First-principles data

crystal  symmetry  functional  result  expt.
AlOCl  Pmmn  r²SCAN  exfoliation energy per unit area 3.1 meV Å⁻²  -
BaGaSn  #187  r2SCAN, harmonic  min ω_opt(Γ) (r2SCAN, < 0 if imaginary) 62 1/cm; maximum Γ-point phonon frequency ω_max (r²SCAN, no non-analytic term correction) 196 1/cm; r2SCAN minimum phonon frequency ω_min over cell-doubling modes (< 0 if imaginary) 34 1/cm; softest unstable phonon frequency calculated with the r2SCAN functional (negative, or 0 if there is none) 0 1/cm; highest phonon frequency calculated with r2SCAN 196 1/cm; ⟨ω_ph⟩ (r2SCAN) 103 1/cm  -
MnFeBe4  P-3m1  r²SCAN  mass per unit volume 4.54 g/cm³; signed distance to the hull of all other phases (positive above) -5 meV/atom; cohesive energy 4.09 eV atom⁻¹; electronic DOS g(E_F) 0.26 per eV per atom  -
AlGeTe  #164  r2SCAN+rVV10  mass per unit volume 4.48 g/cm³; signed distance to the hull of all other phases (positive above) -35 meV/atom; cohesive energy 3.77 eV atom⁻¹  -
HfO2  #129  PBE  atomic volume 10.5 Å³ per atom  HfO2 (P21/c): volume 11.53 Å³/atom (diffraction)
SiTe2  #21  r2SCAN+rVV10  enthalpy of formation -0.06 eV atom⁻¹  -
Zr2AlN  #164  r2SCAN+rVV10  magnetic moment 0.00 Bohr magnetons per atom  -
La2AgAl3  #191  r²SCAN  magnetic moment 0.07 Bohr magnetons per atom  -
Hf3TeSe2S3  #36  HSE06  calculated energy band gap 1.37 eV  -
ZrNi2Si2  #139  r2SCAN+rVV10  mass per unit volume 6.53 g/cm³; signed distance to the hull of all other phases (positive above) -47 meV/atom; cohesive energy 5.94 eV atom⁻¹; electronic DOS g(E_F) 0.51 per eV per atom  -
Gd2B3  Cmcm  r²SCAN  mass per unit volume 7.88 g/cm³; cohesive energy 5.76 eV atom⁻¹; electronic DOS g(E_F) 0.41 per eV per atom  -
Ca4Fe6O13  #217  r2SCAN+U  largest atomic magnetic moment 3.71 μB; volume magnetization μ_0M 0.00 T; energy change from FM to the most stable non-FM ordering -271 meV per magnetic atom  -
Cs2CoO3  #12  r2SCAN+rVV10  enthalpy of formation -1.49 eV atom⁻¹  -
Cs2Ba3S4  #12  r2SCAN+rVV10  magnetic moment 0.00 Bohr magnetons per atom  -
NbCo2Au  Fm-3m  r2SCAN+rVV10  atomic volume 14.0 Å³ per atom  -
Eu2FeP2  Ibam  r²SCAN  enthalpy of formation -1.06 eV atom⁻¹  -